{"compound": "Nb₃W₃Al₂", "space_group": "R32, No. 155", "method": "DFT (PBEsol)", "density of states within about 0.2 eV of the Fermi energy [states/eV per atom]": 0.918}
{"compound": "Ta3WO8", "space_group": "Cmmm", "method": "DFT (r2SCAN)", "unit-cell parameter a [angstrom]": 7.020, "b lattice parameter [angstrom]": 7.040, "unit-cell parameter c [angstrom]": 5.639, "crystallographic density D_x [g/cm^3]": 10.18, "average nearest-neighbor distance [angstrom]": 1.998}
{"compound": "BaNa₂S₂", "space_group": "P3̄m1, No. 164", "method": "DFT (PBE)", "min. optical phonon freq. at Γ (imag. as negative) [1/cm]": 96.36}
{"compound": "KBeMnF₆", "space_group": "P2₁/m, No. 11", "method": "PBE+U", "largest atomic spin magnetic moment [μ_B]": 3.850}
{"compound": "Ba₂ZrRuO₆", "space_group": "P4/mmm, No. 123", "method": "SevenNet-0 (machine-learned potential)", "VRH shear modulus G [GPa]": 72.98, "VRH-averaged elastic modulus E [GPa]": 188.2, "Poisson's ratio (Voigt–Reuss–Hill average)": 0.290, "v_L (polycrystal) [km s⁻¹]": 6.180, "polycrystalline transverse sound velocity [km s⁻¹]": 3.363, "Debye temperature from elastic constants [K]": 458.1}
{"compound": "MgPbS2", "space_group": "P-4m2", "method": "HSE06@PBE", "calculated E_g^dir [eV]": 2.437}
{"compound": "ordered Zr₀.₁₂₅Ti₀.₈₇₅N", "space_group": "C2/m, No. 12", "system": "+0.5% biaxial strain in the (001) plane", "method": "DFT (PBEsol)", "unit-cell parameter a [angstrom]": 10.48, "b lattice parameter [angstrom]": 6.059, "unit-cell parameter c [angstrom]": 5.188, "crystallographic density D_x [g/cm^3]": 5.762, "average nearest-neighbor distance [angstrom]": 2.094, "shortest bond length from Zr to its first coordination sphere [angstrom]": 2.188}
{"compound": "27R-silicon carbide", "space_group": "R3m, No. 160", "system": "+1.5% uniaxial strain along [0001]", "method": "MEAM (force field)", "E(ε) − E(0) [meV per atom]": 3.794, "uniaxial stress (+ tensile, − compressive) [GPa]": 7.672}
{"compound": "RuCoB", "space_group": "Fmmm, No. 69", "method": "revPBE", "remark": "doubtful: it includes the strain energy of another functional's geometry", "formation energy [eV atom⁻¹]": -0.11}
{"compound": "ordered WS₁.₅Se₀.₅", "space_group": "P3̄m1, No. 164", "method": "PBE+D3(BJ)", "unit-cell parameter a [angstrom]": 3.184, "unit-cell parameter c [angstrom]": 24.62, "crystallographic density D_x [g/cm^3]": 8.340, "average nearest-neighbor distance [angstrom]": 2.430, "shortest bond length from Se to its first coordination sphere [angstrom]": 2.524, "maximum first-shell bond length around selenium [angstrom]": 2.524}
{"compound": "WMoSe4", "system": "sheet", "method": "DFT (PBEsol)", "EA [eV]": 3.81}
{"compound": "Ba₃HfPb₂O₉", "space_group": "P4/mmm, No. 123", "method": "DFT (r2SCAN)", "average volume per atom [Å^3/atom]": 15.3}
{"compound": "Cu₃SbS₃", "space_group": "R3c, No. 161", "method": "DFT (PBEsol)", "crystallographic density D_x [g/cm^3]": 5.398, "average nearest-neighbor distance [angstrom]": 2.265, "unit-cell parameter a [angstrom]": 10.41, "unit-cell parameter c [angstrom]": 8.038, "Cu-site bond length averaged over the 3 nearest neighbours [angstrom]": 2.241, "expt.": "Cu3SbS3 (skinnerite, P21/c): density 5.1 g/cm³ (calculated from X-ray cell)"}
{"compound": "InGaO₃", "space_group": "Cm, No. 8", "method": "GLLB-SC", "harmonic mean of the directional hole effective masses [m_e]": 1.633}
{"compound": "Pb2TiSnO6", "space_group": "Pmm2", "system": "+2% biaxial strain in the (100) plane", "method": "DFT (PBEsol)", "E(ε) − E(0) [meV per atom]": 5.959, "avg. in-plane stress (+ = tension) [GPa]": 3.695}
{"compound": "zirconium tetraiodide", "space_group": "P4̄3m, No. 215", "system": "+1% biaxial strain in the (001) plane", "method": "CHGNet 0.3.0+D3(BJ) (machine-learned potential)", "E(ε) − E(0) [meV per atom]": 0.335, "avg. in-plane stress (+ = tension) [GPa]": 0.124}
{"compound": "Pd2Au3Cu2Si3", "space_group": "P2/m", "system": "+0.8% uniaxial strain along [010]", "method": "DFT (PBE)", "remark": "doubtful: the k-mesh, or the interpolation on it, may be too coarse", "density of states within about 0.2 eV of the Fermi energy [states/eV per atom]": 0.312}
{"compound": "HfSeTe", "space_group": "P-6m2", "method": "PBE+D3(BJ)", "density of states within about 0.2 eV of the Fermi energy [states/eV per atom]": 0.351}
{"compound": "K₂TaNbO₆", "space_group": "P4mm, No. 99", "system": "+1.6% biaxial strain in the (001) plane, other dimensions held", "method": "DFT (PBE)", "average nearest-neighbor distance [angstrom]": 2.137, "shortest bond length from O to its first coordination sphere [angstrom]": 1.876, "maximum first-shell bond length around oxygen [angstrom]": 2.043}
{"compound": "Ni3B", "space_group": "Pnma", "system": "at 3 GPa", "method": "DFT (PBEsol)", "average volume per atom [Å^3/atom]": 9.0, "expt.": "Ni3B (Pnma) at ambient pressure: volume 9.48 Å³/atom (293 K, diffraction)"}
{"compound": "alpha-titanium", "system": "+1.5% uniaxial strain along [1-100]", "method": "MEAM (force field)", "remark": "without LO-TO splitting", "highest optical phonon frequency at Γ [1/cm]": 256}
{"compound": "gallium(III) nitride", "system": "+2% biaxial strain in the (0001) plane", "method": "GW (G0W0@PBE)", "calculated E_g^dir [eV]": 2.481, "expt.": "unstrained GaN (P63mc): band gap 3.4 eV (bulk)"}
{"compound": "TaWRe₂P₄", "space_group": "Amm2, No. 38", "method": "DFT (r2SCAN)", "average volume per atom [Å^3/atom]": 14.5}
{"compound": "Ti₂IrNiSi₂", "space_group": "Pmn2₁, No. 31", "system": "+3% biaxial strain in the (100) plane", "method": "CHGNet 0.3.0 (machine-learned potential)", "E(ε) − E(0) [meV per atom]": 8.537, "avg. in-plane stress (+ = tension) [GPa]": 2.983}